First-principles data

In experiments on YC2 (I4/mmm), the volume is 13.95 Å³/atom (diffraction). Within PBEsol, tetragonal yttrium dicarbide (I4/mmm) is found to have a volume of 13 Å³ per atom.
In the lab, unstrained NbSiAs (P4/nmm) shows a volume of 16.04 Å³/atom (diffraction). NbSiAs (P4/nmm) ((001)-plane biaxial strain: -2.4%) was studied in PBE, where its volume equals 16 Å³ per atom.
Experiment gives unstrained TiN (rock-salt (B1), Fm-3m) a band gap of 0 eV (a metal, no gap). titanium mononitride (under uniaxial strain of -2.4% in the [110] direction) was studied in PBEsol, where its calculated band gap equals 0.0 eV.
In the lab, MgSiO3 (Pbca) shows a volume of 10.42 Å³/atom (diffraction). MgSiO3 (R-3c) was studied in PBE, where its volume equals 11 Å³ per atom.
When unstrained LaB6 (CaB6 type, Pm-3m) is measured, the resistivity is 15 μΩ cm. When unstrained LaB6 (Pm-3m) is measured, the electron–phonon coupling constant is 0.33 (by McMillan's formula, from superconducting transition temperature). Within PBEsol, lanthanum hexaboride (Pm-3m) (under uniaxial strain of +2% in the [001] direction) is found to have a resistivity from phonons at 300 K (in the basal plane) of 7.749 μΩ cm, a resistivity from phonons at 300 K (along c) of 7.817 μΩ cm, an electron-phonon coupling constant λ of 0.229 and an electrons' mean free path at 300 K of 21.61 nm.
monoclinic zirconium oxide (P21/c) (pressurized to 3 GPa) was studied in TASK (remark: doubtful), where its hole mass (harmonic mean over directions) equals 2.366 m_e.
In the lab, Rb2S (Fm-3m) shows a volume of 37.31 Å³/atom (diffraction). antifluorite rubidium sulphide (Fm-3m) was studied in PBE, where its volume equals 40 Å³ per atom.
PbSe2 (P42/mnm) was studied in r2SCAN, where its density equals 6.515 g/cm³, its mean distance to the nearest neighbour equals 2.792 Å, its lattice constant a equals 6.668 Å, its lattice constant c equals 4.187 Å and its mean distance from the Se site to its 3 nearest neighbours equals 2.817 Å.
Within GFN1-xTB (tight binding), GeSiC2 (P-4m2) (-0.5% uniaxial strain along [001]) is found to have a hole mass (harmonic mean over directions) of 0.649 m_e, an energy relative to the unstrained cell of 0.204 meV/atom and a uniaxial stress, positive in tension of -1.122 GPa.
GaAlN2 (Pmc21) was studied in LDA, where its calculated band gap equals 3.1 eV.
Pt2Al3 (P-3m1) ((0001)-plane biaxial strain: +3%) was studied in r2SCAN, where its volume equals 17 Å³ per atom.
Ca3PCl3 perovskite was studied in PBEsol (remark: without LO-TO splitting), where its top optical phonon equals 277 cm⁻¹.
rock-salt BaSe (Fm-3m) was studied in SCAN, where its mean electron mass equals 0.39 electron masses.
CuIr (P4/mmm) was studied in vdW-DF-cx, where its density of states within about 0.2 eV of the Fermi level equals 1.531 states/eV per atom, its Drude plasma energy (mean over directions) equals 7.516 eV, its Drude plasma energy (in the basal plane) equals 8.117 eV, its Drude plasma energy (along c) equals 6.139 eV, its resistivity times mean free path, ρλ (mean over directions) equals 4.395 10⁻¹⁶ Ω m² and its resistivity times mean free path, ρλ (in the basal plane) equals 4.010 10⁻¹⁶ Ω m².
VNbN2 (P-6m2) was studied in PBEsol (remark: doubtful), where its Drude plasma energy (along c) equals 1.294 eV.
Within r2SCAN, WMoN (R3m) is found to have a lowest optical phonon at the zone centre (negative if imaginary) of 113.3 cm⁻¹, a resistivity from phonons at 300 K (in the basal plane) of 31.04 μΩ cm, a resistivity from phonons at 300 K (along c) of 45.87 μΩ cm, an electron-phonon coupling constant λ of 0.668 and an electrons' mean free path at 300 K of 3.508 nm.
Within HSE06, InB3N4 (P-43m) is found to have a calculated smallest direct gap of 4.663 eV.
W2Al3 (I4/mmm) was studied in r2SCAN, where its bulk modulus equals 166 GPa.
ε-FeSi (P213) was studied in PBEsol, where its volume equals 11 Å³ per atom.
In the lab, CdS (F-43m) shows a band gap of 2.5 eV. Within r2SCAN, zinc-blende CdS (F-43m) is found to have a calculated band gap of 1.6 eV.
Within PET-OMAD-S (machine-learned potential), ordered MgAgSb0.75As0.25 (P-43m) is found to have a volume of 22 Å³ per atom.
Within PBE, cubic perovskite CsHgF3 (Pm-3m) (remark: doubtful) is found to have a hole mass (harmonic mean over directions) of 0.805 m_e.
Within LDA, Ag2InGe (P4/mmm) is found to have a volume of 18 Å³ per atom.
Within PBE, TaVC2 (P-6m2) (on the lattice of TaNbC2) is found to have a net moment of 0.3 μB per atom.
Within PBEsol, Ti2Li (P63/mmc) is found to have an energy of formation of 0.4 eV per atom.
defect chalcopyrite HgIn2Te4 (I-4) was studied in PBEsol, where its hole mass (harmonic mean over directions) equals 0.114 m_e, its shear modulus (Hill average) equals 14.32 GPa, its Young's modulus (Hill average) equals 36.38 GPa, its elastic constant C11 equals 37.48 GPa and its elastic constant C12 equals 19.31 GPa.
Within optB88-vdW, L12 LaPd3 (Pm-3m) is found to have a density of states within about 0.4 eV of the Fermi level of 0.303 states/eV per atom.
Within r2SCAN, AlB2-type yttrium diboride (under uniaxial strain of +2% in the [11-20] direction) is found to have a density of states within about 0.2 eV of the Fermi level of 0.281 states/eV per atom, a mean Fermi velocity of 6.507 10⁵ m/s, a Drude plasma energy (mean over directions) of 5.102 eV, a resistivity times mean free path, ρλ (mean over directions) of 12.66 10⁻¹⁶ Ω m², an energy relative to the unstrained cell of 5.145 meV/atom and a uniaxial stress, positive in tension of 6.607 GPa.
TiTaC2 (R-3m) was studied in r2SCAN, where its resistivity at 300 K equals 16 μΩ cm.
Within rSCAN, lithium fluoride (remark: doubtful) is found to have a hole mass (harmonic mean over directions) of 2.363 m_e.
In experiments on unstrained ZnTe (F-43m), the volume is 28.22 Å³/atom (diffraction). zinc telluride ((001)-plane biaxial strain: -1%) was studied in LDA, where its volume equals 27 Å³ per atom.
Experimentally, unstrained LiC (Immm) has a volume of 11.99 Å³/atom (diffraction). LiC (Immm) ((001)-plane biaxial strain: +1.6%) was studied in PET-OMAD-S+D3(BJ) (machine-learned potential), where its volume equals 11 Å³ per atom.